Crystal  Symmetry  Case  Theory  Remark  Formation energy [eV/atom]  measured
monoclinic CuO3Zn2  Cm  -  vdW-DF-C09  doubtful  -1.24  -
tetragonal HfO6Pb2Zr  P4mm  -  BLYP  -  -2.76  -
CrB-type CaSi  Cmcm  -  PET-OMat-S (machine-learned potential)  -  -0.54  formation enthalpy = -99.21 kJ/mol, or -0.5141 eV/atom (powder, 298 K, Knudsen effusion mass spectrometry and microbalance)
trigonal Mn2O6ScY  P-3m1  -  DFT (PBE)  not the ground state  -2.62  -
tetragonal AlBa2O6Sb  P4/mmm  -  SevenNet-l3i5 (machine-learned potential)  -  -2.38  -
rhombohedral ordered Mg3Sb1.5As0.5  R-3m  -  r2SCAN meta-GGA  -  -0.43  -
BiSb3Se6  -  sheet  revPBE  doubtful: it includes the strain energy of another functional's geometry  -0.24  -
monoclinic GeHf2O8Si  C2/m  -  LAK  -  -3.02  -
cubic ordered InSb0.75P0.25  P-43m  -  MACE-MPA-0+D3(BJ) (machine-learned potential)  -  -0.06  -
monoclinic CoNi3Sn4  P2/m  -  DFT-LDA  doubtful: it includes the strain energy of another functional's geometry  -0.25  -
rhombohedral GaInSeTe  R3m  -  r2SCAN meta-GGA  doubtful: it includes the strain energy of another functional's geometry  -0.56  -
monoclinic GeO6SiZr  P2  -  r2SCAN meta-GGA  doubtful: it includes the strain energy of another functional's geometry  -2.72  -